Computed values

Experimentally, ZnCdSe2 (alloy, F-43m) has a band gap of 2.1 eV (experimental value quoted from Adachi's 2009 compilation). We ran HSE06@PBE on ZnCdSe$_{2}$ (P3m1) and found that its theoretical E$_{g}$ is 1.45 eV.

When Pt$_{2}$RbCs$_{3}$Cl$_{12}$ (P$\bar{4}$m2) (sheared by +2.25% between the [001] and [100] axes) is calculated with GGA-PBEsol (remark: doubtful), the hole effective mass m$_{h}$* harmonically averaged over directions is 3.538 mₑ.

We ran GGA-PBE on MoHfTi$_{2}$Si$_{4}$ (Pmm2) and found that its longest Si bond length in the first coordination shell is 3.230 Å.

We ran GFN1-xTB (tight binding) on In$_{4}$PAs$_{2}$Sb (Pmm2) and found that its volume per atom is 29.0 Å³/atom.

Experimentally, unstrained ZnSiO3 (C2/c) has a volume of 11.05 Å³/atom (diffraction). When ZnSiO$_{3}$ (Imm2) (-1% axial strain in the [010] direction) is calculated with GGA-PBE, the volume per atom is 9.0 Å³/atom.

When TaGe (P6$_{3}$/mmc) is calculated with r²SCAN, the volume per atom is 21.8 Å³/atom.

When CuScS2 (P3m1) at ambient pressure is measured, the smallest direct gap is 2.3 eV (optical absorption). When CuScS$_{2}$ (P3m1) (under 3 GPa) is calculated with GW (G₀W₀@LDA), the theoretical minimum direct energy gap is 2.661 eV.

We ran LDA on PtPd (P$\bar{3}$m1) and found that its D(E) averaged from about 0.2 eV below to about 0.2 eV above E$_{F}$ is 2.100 states/eV per atom and its average band velocity magnitude at E$_{F}$ is 2.738 10⁵ m/s.

When AgCoSi$_{2}$ (Pmn2$_{1}$) is calculated with AM05 (remark: doubtful: it includes the strain energy of another functional's geometry), the heat of formation is -0.07 eV atom⁻¹.

We ran HSE06@PBE on ZnSiN$_{2}$ (P3m1) (biaxial ε$_{∥}$ = +0.75%, (0001) plane) and found that its theoretical minimum direct energy gap is 2.164 eV.

When MoWS$_{4}$ (P$\bar{6}$m2) is calculated with PBE+U+D3(BJ), the volume per atom is 17.4 Å³/atom.

We ran GGA-PBE on Hg$_{2}$SSe (P3m1) (-2.25% (0001) biaxial strain, out-of-plane dimension fixed) and found that its mean nearest-neighbour distance is 2.590 Å, its shortest Se–X distance (X in the first shell) is 2.655 Å and its longest Se bond length in the first coordination shell is 2.678 Å.

When Al$_{2}$NP (P3m1) (biaxial ε$_{∥}$ = -0.75%, (0001) plane) is calculated with r²SCAN, the volume per atom is 14.8 Å³/atom.

We ran GGA-PBEsol on LuMnCo (Imma) (remark: not the ground state) and found that its volume per atom is 14.2 Å³/atom.

We ran GGA-PBE on a sheet of PtZrSSe3 (-1.5% biaxial strain in its plane) (remark: doubtful) and found that its E$_{vac}$ − E$_{VBM}$ is 5.32 eV.

We ran GGA-PBEsol on AlEr$_{3}$N (Pm$\bar{3}$m) and found that its net magnetic moment μ is 1.59 μ_B/atom.

We ran CHGNet 0.3.0 (machine-learned potential) on Re2WMoO12 (P4mm) (-0.8% biaxial strain in the (001) plane) and found that its volume per atom is 13.8 Å³/atom.

When Mo$_{2}$SeTe$_{3}$ (P$\bar{6}$m2) (15% unlike-species pairs, P3m1 ordering) is calculated with LDA (remark: doubtful: it includes the strain energy of another functional's geometry), the heat of formation is -0.37 eV atom⁻¹.

In experiments on unstrained NiMg2 (P6222), the volume is 17.17 Å³/atom (diffraction). When hexagonal NiMg$_{2}$ (P6$_{2}$22) (biaxial ε$_{∥}$ = +0.75%, (10$\bar{1}$0) plane) is calculated with MACE-MPA-0 (machine-learned potential), the volume per atom is 17.5 Å³/atom.

When Ge$_{3}$Si$_{5}$ (Cmm2) is calculated with GGA-PBEsol, the heat of formation is 0.01 eV atom⁻¹.

We ran RPBE on CrAuSe$_{2}$ (P$\bar{3}$m1) and found that its D(E) averaged from about 0.2 eV below to about 0.2 eV above E$_{F}$ is 0.246 states/eV per atom, its average band velocity magnitude at E$_{F}$ is 3.854 10⁵ m/s, its spin polarization near the Fermi level is 41.40 % and its max. atomic spin moment m$_{s}$ is 3.052 μ_B.

We ran r²SCAN on Mn$_{3}$K$_{2}$Rb$_{2}$O$_{6}$ (C2/m) and found that its theoretical E$_{g}$ sampled on the k-grid (possibly larger than the full-zone gap, set to 0 when less than 0.1 eV) is 0.00 eV.

We ran GW (G₀W₀@PBE) on 2H delafossite InCuO$_{2}$ (biaxial ε$_{∥}$ = -1.2%, (0001) plane) and found that its theoretical minimum direct energy gap is 1.965 eV.

We ran MS2 on Ti2HfCN2 (P-3m1) and found that its theoretical E$_{g}$ is 0.00 eV.